Calculated properties

At the rVV10 level, the neutral Sn self-interstitial in tetragonal SnGeO2 [#129] (32-site supercell, all Δμ = 0 relative to the elemental phases) shows a formation energy of 4.30 eV.

At the HSE06+D3(BJ) level, orthorhombic CaSn2S5 [#59] shows an electron effective mass of 0.32 electron masses.

According to rMS-RPBEl, tetragonal Co4PtNi15 [#123] (remark: doubtful: it includes the strain energy of another functional's geometry) has a formation energy of -0.02 eV per atom.

At the hybrid DFT (HSE06) level, tetragonal Pb2ClF5 [#107] shows an electron effective mass of 0.52 electron masses.

At the mBEEF level, trigonal Rb3K3Pd3SiC5 [#157] (near configuration) (remark: doubtful: it includes the strain energy of another functional's geometry) shows an interaction energy of the pair (negative for attraction) of -0.745 eV.

At the DFT (PBEsol) level, a thin (001)-oriented layer of ScTi3 (thickness ≈ 9 Å, indexed as {0001} in the underlying hexagonal cell, La substituted for the outermost Sc) shows a mean distance to the nearest neighbour of 2.761 Å, a height between the outermost atoms of 8.650 Å and a distance from a replaced site to the nearest atom of the rest of the film of 3.110 Å.

At the hybrid DFT (HSE06) level, a Ti dopant on a Zr site (site 2 of 2) in orthorhombic ScHfZr2 [#62] (site fraction 1/16) shows a density of states within about 0.4 eV of the Fermi level of 0.652 states/eV per atom.

According to DFT (PBEsol), a neutral vacant Ni site in tetragonal Co2NiAl [#119] (32 atoms/cell) has a mean outward shift of the defect site's first shell of neighbours of -0.032 Å and a largest shift of a host atom of 0.079 Å.

At the DFT (r2SCAN) level, the orthorhombic Zr2IrPtSi2 (100) surface [#31] (7.8 Å thick) shows a computed band gap of 0.00 eV.

According to optB88-vdW, a two-dimensional (2D) nanosheet of TiMoReS6 has a density of states within about 0.4 eV of the Fermi level of 0.184 states/eV per atom.

According to hybrid DFT (HSE06), a Mo dopant on a Ti site (6-fold site) in hexagonal Ti3AlN2 [#194] (site fraction 1/24) has a density of states within about 0.4 eV of the Fermi level of 0.352 states/eV per atom.

According to DFT (r2SCAN), monoclinic HfTi4C2N3 [#12] has a lattice constant a of 9.700 Å, a lattice constant b of 4.333 Å and a lattice constant c of 6.858 Å.

Experimentally, undoped Bi2Te1.5S1.5 (alloy, R-3m) has a band gap of 0.2 eV (ARPES at 10-80 K). At the hybrid DFT (HSE06) level, neutral antisite Te on the Bi sublattice (site 3 of 4) in monoclinic Bi4S3Te3 [#8] (30 atoms/cell) shows a computed widest gap near the Fermi level of 0.329 eV and a computed gap between filled and empty levels of 0.000 eV.

According to DFT (PBEsol), tetragonal Ti4CoCu3 [#107] has a lowest optical phonon at the zone centre (negative if imaginary) of 66.85 cm⁻¹.

At the hybrid DFT (HSE06) level, the neutral O self-interstitial in trigonal BaRhBiO6 [#149] (27 atoms/cell) shows a computed gap between filled and empty levels of 1.197 eV, a net spin moment of the cell of 6 μB and a largest spin moment on one atom of 1.013 μB.

According to hybrid DFT (HSE06), a (010) film of HfIn2 (about 14 Å thick, with Sn for the outermost In) has a density of states within about 0.2 eV of the Fermi level of 0.356 states/eV per atom.

According to DFT (r2SCAN), a Sn dopant on a Nb site in tetragonal ScGeNbO6 [#102] (site fraction 1/4) has a lattice constant a of 4.659 Å, a lattice constant c of 9.166 Å, a mean distance from the doped site to its 6 nearest neighbours of 2.061 Å and a change in volume per atom of 0.598 %.

According to AM05, a neutral vacant Mg site in orthorhombic Mg2Pt5Sb [#55] (32 atoms/cell) has a density of states within about 0.4 eV of the Fermi level of 0.327 states/eV per atom.

According to r²SCAN+SOC, the orthorhombic BaZnO2 (100) surface [#62] (9.0 Å thick) has an ionization energy of 3.21 eV.

According to mBEEF, a two-dimensional (2D) nanosheet of monoclinic TiSn2S2Se4 [#12] (2-layer) has an ionization energy of 6.20 eV.

At the HISS level, the orthorhombic LaGe (100) surface [#63] (4.5 Å thick) (remark: doubtful: it includes the strain energy of another functional's geometry) shows a surface energy of 1.23 J/m².

According to optB86b-vdW, a Mg dopant on a Ti site in ilmenite-type ZnTiO3 (site fraction 1/8) has a net spin moment of the cell of 1.995 μB and a largest spin moment on one atom of 0.170 μB.

According to r²SCAN+D3(BJ), the orthorhombic Au5Ag (010) surface [#65] (12.4 Å thick) (remark: doubtful) has a work function of 4.97 eV.

According to HSE12, the tetragonal IrRh2Al3 (110) surface [#123] (8.4 Å thick) has a work function of 4.86 eV.

According to hybrid DFT (HSE06), Bi substituting for Si (site 1 of 7) in Sn3Si7 [Imm2] (1 in 21) has a density of states within about 0.4 eV of the Fermi level of 0.126 states/eV per atom.

At the hybrid DFT (HSE06) level, orthorhombic GdPd2Ga2Si [#65] shows a magnetic moment of 1.18 μB per atom.

According to MS1, a neutral Al interstitial in GaAl6PAs6 [R3m] (42-atom cell, from the pure elements) (remark: doubtful: it includes the strain energy of another functional's geometry) has a formation energy of 3.19 eV.

According to DFT (PBEsol), monoclinic Cd2HgS3 [#8] has a lattice constant a of 15.24 Å, a lattice constant b of 4.139 Å and a lattice constant c of 9.829 Å.

According to DFT (PBEsol), a two-dimensional (2D) nanosheet of Na2PdCl6 has an ionization energy of 7.75 eV.

At the r²SCAN+rVV10 level, a Ni dopant on a Rh site (11-fold site) in hexagonal SrRh6Sb3As [#187] (site fraction 1/18) shows a substitution energy of 0.82 eV.

According to DFT (r2SCAN), the trigonal Co2Si3 (0001) surface [#164] (18.5 Å thick) has a magnetic moment of 0.07 μB per atom.

At the HISS level, rock-salt SnSe shows a computed gap between filled and empty levels of 0.079 eV.